Calculated properties

Crystal, Symmetry, System, Theory, E_form [eV per atom], measured
Zn₃SrO₄, #186, -, DFT-r2SCAN, -1.9, -
TiHgK₂O₄, #38, -, r2SCAN+rVV10, -2.0, -
Sb₂PoTe₂, #164, -, r2SCAN+D4, -0.1, -
Chevrel phase Mo₆LuS₈, -, -, DFT-r2SCAN, -1.0, -
Al₃ZrSiC₄, #156, -, DFT-r2SCAN, -0.3, -
Cs2CdSnF6, Fm-3m, -, r2SCAN+rVV10, -2.7, -
SnZr₂O₅, #14, -, DFT-r2SCAN, -3.1, -
ThInI, #129, -, r2SCAN+rVV10, -0.6, -
ScHO, P21/c, -, r2SCAN+D4, -2.4, -
HgMg₂Te₃, #44, -, r2SCAN+rVV10, -0.7, -
Ba₃Ge₂O₄Te₃, #160, -, DFT-r2SCAN, -2.0, -
InYS₂, #166, -, DFT-PBE, -1.4, -
CaBaNI, #166, -, r2SCAN+rVV10, -1.3, -
NbTaSe, #129, -, r2SCAN+D4, -0.6, -
ZnPtGe, #62, -, DFT-r2SCAN, -0.3, -
Co₂LiO₄, #10, -, r2SCAN+U, -1.4, -
SrHI, #129, -, DFT-r2SCAN, -1.4, -
LiGe₂, #63, -, DFT-r2SCAN, 0.0, -
V₂BiSmO₈, #51, no spin, DFT-r2SCAN, -2.7, -
Be₂IrRuLa, #107, -, DFT-r2SCAN, -0.3, -
Y₂AsS, #166, -, DFT-r2SCAN, -2.1, -
LuTiO3Br, C2/m, -, DFT-r2SCAN, -3.2, -
CsAgO₂H₂, #5, -, DFT-r2SCAN, -1.0, -
SnGeS₂, #26, -, DFT-HSE06, -0.3, -
CH2N2, P21, -, DFT-r2SCAN, -0.1, -
alpha-GeTe, #160, -, vdW-DF3-opt2, -0.1, "formation enthalpy = -49.5 kJ/mol (powder, 298 K)"
MgLi₂Si, #216, -, DFT-r2SCAN, -0.3, -
Li5VSi2O9, P1, -, DFT-r2SCAN, -2.6, -
Na₃BP₂, #14, -, r2SCAN+rVV10, -0.4, -
Rh₄Ba₃Ge₄, #217, -, DFT-PBEsol, -0.7, -
LaIBr2, Cmcm, -, r2SCAN+rVV10, -2.1, -
LiScS2, Cmmm, -, DFT-r2SCAN, -2.0, -